DFT results

MACE-MPA-0 (machine-learned potential) gives Ni5Si (space group Pmmn) a volume of 10.8 Å³/atom.

PET-MAD-S 1.6 (machine-learned potential) predicts that Zn2Ba3Ge2 (space group Immm) has a volume of 30.9 Å³/atom.

MACE-MPA-0 (machine-learned potential) gives Cr2RhRuP4 (space group Pm) (remark: not the ground state) a volume of 13.0 Å³/atom.

r2SCAN predicts that Cu5CoTi6 (space group Cmm2) has a volume of 13.9 Å³/atom.

SevenNet-0 (machine-learned potential) predicts that CuLaO3 (space group Pbcm) has a volume of 14.1 Å³/atom. Measurements on CuLaO3 (P4/mmm) find a volume of 11.59 Å³/atom (diffraction).

rVV10 predicts that ZrIBr (space group Cm) has a volume of 30.2 Å³/atom.

PBEsol predicts that InGa3Al2N3AsP2 (space group P1) has a volume of 16.3 Å³/atom.

AM05 predicts that ordered Sn0.25Ge0.75S0.25Te0.25Se0.5 (space group Pm) has a volume of 24.4 Å³/atom.

r2SCAN+rVV10 predicts that AlZn2Y2 (space group P4/mbm) has a volume of 21.4 Å³/atom.

PET-OMat-S (machine-learned potential) predicts that Mg7InSn2 (space group I4/mmm) has a volume of 24.9 Å³/atom.

MACE-MPA-0 (machine-learned potential) gives AlGa8Ni6 (space group R-3) a volume of 14.1 Å³/atom.

HSE06 gives AgSnCl3 (space group R-3) a volume of 28.6 Å³/atom.